Relaxed structures from a DFT study of interstitial Au in CdSe (P63mc)

They can include metastable forms and reference structures, such as a clean host or a free molecule. Learned potentials proposed many of the starting structures, and made any amorphous part.

A periodic cell (AuCd24Se24, charge +2, net moment 1 μB), relaxed in HSE06:
49
Lattice="8.6326 0 -7.0431 -4.3163 7.476 -7.0431 4.3163 7.476 7.0431" pbc="T T T"
Au 4.354 7.491 -11.364
Se 4.319 4.968 -7.922
Se 2.147 8.724 -7.924
Se 6.486 8.732 -7.937
Cd 2.164 6.227 -7.085
Cd 6.478 6.237 -7.094
Cd 4.32 9.965 -7.094
Se 4.234 2.542 -4.451
Se 6.454 6.222 -4.455
Se 8.639 9.873 -4.457
Se 0.096 10.029 -4.46
Se 4.343 9.975 -4.453
Se 6.432 13.674 -4.451
Se 8.621 2.563 -4.442
Se -2.092 6.19 -4.448
Se 2.148 6.255 -4.447
Cd 6.258 1.312 -3.469
Cd 0.151 4.888 -3.462
Cd 4.3 5.021 -3.538
Cd 8.616 5.15 -3.466
Cd 2.202 8.721 -3.54
Cd 6.456 8.693 -3.544
Cd -1.956 8.838 -3.489
Cd 8.606 12.234 -3.464
Cd 4.192 12.381 -3.462
Se 2.155 1.247 -0.898
Se 0.01 4.997 -0.872
Se 4.312 4.992 -0.912
Se 8.615 4.985 -0.873
Se 2.164 8.721 -0.916
Se 6.469 8.712 -0.917
Se 10.789 8.721 -0.893
Se 4.328 12.442 -0.873
Se 0.004 12.461 -0.897
Cd -0.002 2.498 -0.07
Cd 4.3 2.512 -0.057
Cd 10.788 6.225 -0.078
Cd 0.025 9.97 -0.05
Cd 2.168 13.705 -0.077
Cd 2.177 6.247 -0.03
Cd 6.452 6.239 -0.031
Cd 4.321 9.939 -0.034
Cd 8.619 9.94 -0.044
Se 2.171 6.209 2.612
Se 6.495 6.249 2.61
Se 4.295 9.954 2.607
Cd 4.336 5.024 3.512
Cd 2.175 8.687 3.516
Cd 6.439 8.722 3.508

A periodic cell (AuCd24Se24, charge +2, net moment 1 μB), relaxed in DD-RSH-CAM:
49
Lattice="8.6326 0 -7.0431 -4.3163 7.476 -7.0431 4.3163 7.476 7.0431" pbc="T T T"
Au 4.352 7.49 -11.382
Se 4.319 4.97 -7.926
Se 2.148 8.723 -7.927
Se 6.485 8.732 -7.939
Cd 2.165 6.227 -7.084
Cd 6.478 6.237 -7.093
Cd 4.32 9.965 -7.094
Se 4.228 2.545 -4.453
Se 6.455 6.221 -4.455
Se 8.639 9.866 -4.459
Se 0.101 10.032 -4.463
Se 4.343 9.975 -4.454
Se 8.621 2.565 -4.434
Se -2.091 6.189 -4.44
Se 2.147 6.254 -4.446
Se 6.431 13.672 -4.442
Cd 6.255 1.314 -3.473
Cd 0.146 4.89 -3.464
Cd 4.3 5.023 -3.539
Cd 8.615 5.146 -3.468
Cd 2.203 8.72 -3.54
Cd 6.454 8.691 -3.545
Cd -1.953 8.839 -3.49
Cd 8.607 12.23 -3.468
Cd 4.195 12.382 -3.463
Se 2.153 1.246 -0.895
Se 0.01 4.999 -0.872
Se 4.312 4.993 -0.912
Se 8.614 4.985 -0.873
Se 2.164 8.721 -0.916
Se 6.47 8.713 -0.918
Se 10.791 8.721 -0.89
Se 4.33 12.442 -0.873
Se 0.004 12.463 -0.895
Cd -0.002 2.503 -0.065
Cd 4.301 2.512 -0.058
Cd 10.786 6.224 -0.074
Cd 0.025 9.97 -0.051
Cd 2.172 13.703 -0.072
Cd 2.177 6.248 -0.029
Cd 6.453 6.239 -0.031
Cd 4.322 9.939 -0.033
Cd 8.62 9.941 -0.045
Se 2.17 6.208 2.612
Se 6.496 6.249 2.61
Se 4.295 9.954 2.607
Cd 4.336 5.025 3.513
Cd 2.176 8.686 3.517
Cd 6.436 8.721 3.509

A periodic cell (AuCd24Se24, charge +1), relaxed in DD-RSH-CAM:
49
Lattice="8.6326 0 -7.0431 -4.3163 7.476 -7.0431 4.3163 7.476 7.0431" pbc="T T T"
Cd 2.227 8.716 -10.575
Cd 4.357 5.021 -10.508
Cd 6.486 8.726 -10.508
Se 2.104 8.806 -7.933
Se 6.48 8.814 -7.878
Se 4.31 5.102 -7.785
Cd 1.974 6.325 -7.17
Cd 6.65 6.324 -7.185
Cd 8.647 2.46 -7.01
Cd -2.186 6.217 -6.961
Cd 4.28 9.947 -6.997
Cd 8.647 10.026 -6.967
Cd 6.47 13.694 -6.96
Cd -0.016 9.913 -6.765
Cd 4.365 5.234 -4.787
Se 4.322 2.358 -4.554
Se 2.064 6.342 -4.508
Se 6.675 6.314 -4.519
Se 8.669 2.496 -4.378
Se 4.328 9.973 -4.368
Se -2.117 6.238 -4.317
Se 8.682 10.012 -4.31
Se 6.491 13.692 -4.314
Se 0.04 9.967 -4.188
Cd 0.051 4.933 -3.555
Cd 6.493 8.756 -3.545
Cd 0.015 12.499 -3.469
Cd 4.312 12.455 -3.487
Cd 2.155 1.205 -3.432
Cd 8.681 4.947 -3.446
Cd 2.229 8.739 -3.406
Au 4.299 3.709 -2.518
Se 0.048 4.915 -0.925
Se 6.45 8.7 -0.902
Se 4.235 12.399 -0.854
Se 2.194 1.229 -0.79
Se 8.656 4.964 -0.824
Se 2.137 8.715 -0.784
Se 10.808 8.7 -0.834
Se -0.014 12.493 -0.821
Se 4.31 5.003 -0.494
Cd 8.62 9.988 -0.284
Cd 4.32 9.921 0.047
Cd 2.06 6.245 0.08
Cd 6.57 6.252 0.053
Se 2.161 6.234 2.713
Se 6.496 6.234 2.691
Se 4.359 9.929 2.677
Cd 2.196 8.713 3.56
